Simulation summary

Task: estimate the r²SCAN result for Sc4CoPd2Zn [R-3m].
Answer: compression modulus 110 GPa

Task: estimate the PBEsol result for WMoRuCu [Pmm2].
Answer: density of states N(E) averaged over approximately EF ± 0.2 eV 0.748 states/eV per atom and avg. Fermi velocity vF 3.937 10⁵ m/s

Task: estimate the PBEsol+DMFT result for infinite-layer SrCuO2.
Answer: largest long-lived d-shell local moment in the paramagnetic state 0.165 Bohr magnetons, maximum short-time (τ = 0) d-shell moment 0.748 Bohr magnetons and quasiparticle mass enhancement 1.595

Task: estimate the PBEsol result for InAl3Sb3As [P3m1].
Answer: lowest optical phonon frequency at Γ (imaginary shown as negative) 30.08 cm⁻¹

Q: What does r2SCAN+rVV10 give for Co3NiSe4S4 [C2/m]?
A: The calculated energy gap is 0.0 eV.

Task: estimate the PBEsol result for HfTi5C4 [P3m1] (at 8 GPa).
Answer: cell volume per atom 12 Å3/atom

Q: What does SCAN+rVV10 give for Ca2LaInS4 [P2/m] (+1.2% biaxial strain in the (001) plane)?
A: The strain energy per atom is 1.700 meV/atom and the mean biaxial stress (tension positive) is 0.882 GPa.

Task: estimate the CHGNet 0.3.0+D3(BJ) (machine-learned potential) result for C24H16 [P2_1] (at 4 GPa) (remark: doubtful: it relaxed to a cell whose proportions differ from the given one's by over 8%).
Answer: lowest optical phonon frequency at Γ (imaginary shown as negative) 21.80 cm⁻¹

Q: What does PBEsol give for Mn2SnPb3 [Fmm2] (+2.4% biaxial strain in the (001) plane, other dimensions held) (remark: doubtful)?
A: The strain energy per atom is 9.583 meV/atom.

Task: estimate the SevenNet-0 (machine-learned potential) result for Ag7Bi3 [C2/m].
Answer: formation energy from the elements 0.1 eV/atom

Task: estimate the r2SCAN+D3(BJ) result for SbS2 [C2/m] (started as C2).
Answer: cell volume per atom 24 Å3/atom

Task: estimate the WC result for NaAu3ZrTe4 [Ima2] (remark: doubtful: it includes the strain energy of another functional's geometry).
Answer: formation energy from the elements -0.4 eV/atom

Q: What does r²SCAN give for Y3Ir [Cmcm] (at 2 GPa)?
A: The density of states N(E) averaged over approximately EF ± 0.2 eV is 0.971 states/eV per atom.

Task: estimate the PBEsol result for Sr4RhAg3 [R-3m].
Answer: lowest optical phonon frequency at Γ (imaginary shown as negative) 45.96 cm⁻¹

Task: estimate the HSE06 result for SiO2 [P2_1/c] (-2% biaxial strain in the (001) plane).
Answer: calculated energy gap 7.6 eV
Experiment gives unstrained SiO2 (amorphous, fused silica) a band gap of 9.0 eV (298 K).

Task: estimate the PBEsol result for PtRu8 [I4/mmm].
Answer: formation energy from the elements 0.1 eV/atom

Task: estimate the r²SCAN result for Hg2PbSiP4 [I-4].
Answer: ρ_calc 6.587 g/cm3, mean nearest-neighbour (NN) spacing 2.382 angstrom, a-axis lattice constant 5.817 angstrom, lattice constant c 11.33 angstrom and ⟨dNN⟩ (Pb site, 4-fold coordination) 2.620 angstrom

Task: estimate the r2SCAN+rVV10 result for HgCN2 [P2_1/c].
Answer: a-axis lattice constant 5.473 angstrom, unit cell dimension b 7.031 angstrom, lattice constant c 6.705 angstrom, ρ_calc 6.631 g/cm3, mean nearest-neighbour (NN) spacing 1.443 angstrom and cell angle beta (conventional cell) 110.9 degrees
Experiment gives it a = 5.552 Å (diffraction by Liu et al., on the paper's own axes).

Q: What does r²SCAN give for CaCuO2 [Cmmm] (+0.5% uniaxial strain along [001])?
A: The distance from O to its farthest first-shell neighbor is 1.951 angstrom and the mean transverse normal strain is -0.035 %.

Q: What does LDA give for LiO2 [P42/mnm]?
A: The formation energy from the elements is -1.0 eV/atom.

Task: estimate the r2SCAN+SOC result for K4In4As3P [P1].
Answer: electron band mass 0.21 mₑ

Task: estimate the PBEsol result for CuAu-I-type PtMn (+2% biaxial strain in the (100) plane).
Answer: highest spin magnetic moment among all atomic sites 3.586 Bohr magnetons, strain energy per atom 14.17 meV/atom and mean biaxial stress (tension positive) 7.989 GPa
In the lab, unstrained PtMn (P4/mmm) shows an ordered moment of 4.3 μB (for Mn, atomically ordered).

Q: What does PBEsol give for FeRhPt [I4mm] (remark: not the ground state)?
A: The single-crystal elastic constant C12 is 116.5 GPa, the single-crystal elastic constant C13 is 177.8 GPa, the single-crystal elastic constant C33 is 330.4 GPa, the single-crystal elastic constant C44 is 139.7 GPa, the highest spin magnetic moment among all atomic sites is 2.601 Bohr magnetons and the VRH Poisson's ratio is 0.297.

Q: What does r2SCAN+SOC give for Ta2W3Mo2 [R-3m] (+2% biaxial strain in the (0001) plane, other dimensions held)?
A: The density of states N(E) averaged over approximately EF ± 0.2 eV is 0.389 states/eV per atom.

Q: What does r²SCAN give for Bi2AlS4I [C2/m] (-1% biaxial strain in the (001) plane)?
A: The a-axis lattice constant is 12.03 angstrom, the unit cell dimension b is 3.793 angstrom, the lattice constant c is 10.28 angstrom, the ρ_calc is 5.554 g/cm3, the mean nearest-neighbour (NN) spacing is 2.604 angstrom and the minimum first-shell coordination distance d_min of S is 2.368 angstrom.

Q: What does HSE06 give for Sc2Cu2Al2InSn [Cmmm]?
A: The Debye temperature derived from elastic moduli is 374.7 K.

Q: What does SevenNet-l3i5 (machine-learned potential) give for Hf4Te3Se5 [Pm]?
A: The cell volume per atom is 28 Å3/atom.

Q: What does PBEsol give for LaRu2AsP [I4mm]?
A: The density of states N(E) averaged over approximately EF ± 0.2 eV is 0.510 states/eV per atom, the modulus of rigidity (Hill average) is 67.70 GPa, the polycrystalline Young's modulus (Hill) is 169.8 GPa, the single-crystal elastic constant C11 is 280.6 GPa, the single-crystal elastic constant C12 is 117.8 GPa and the single-crystal elastic constant C13 is 85.24 GPa.

Task: estimate the PBEsol result for ScBi3V2O9 [C2/m].
Answer: ρ_calc 8.160 g/cm3, mean nearest-neighbour (NN) spacing 1.991 angstrom, a-axis lattice constant 16.84 angstrom, unit cell dimension b 5.473 angstrom, lattice constant c 4.065 angstrom and cell angle beta (conventional cell) 94.41 degrees

Task: estimate the SCAN result for MgGeTeO6 [P312].
Answer: calculated Eg (direct) 3.729 eV

Task: estimate the M06-SX result for Rb2LiAsF6 [Fm-3m].
Answer: calculated Eg (direct) 6.912 eV

Task: estimate the MS-B86bl result for B1 CdTe (+1.5% biaxial strain in the (110) plane, other dimensions held).
Answer: density of states N(E) averaged over approximately EF ± 0.2 eV 0.478 states/eV per atom, avg. Fermi velocity vF 5.366 10⁵ m/s, strain energy per atom 3.476 meV/atom and mean biaxial stress (tension positive) 1.546 GPa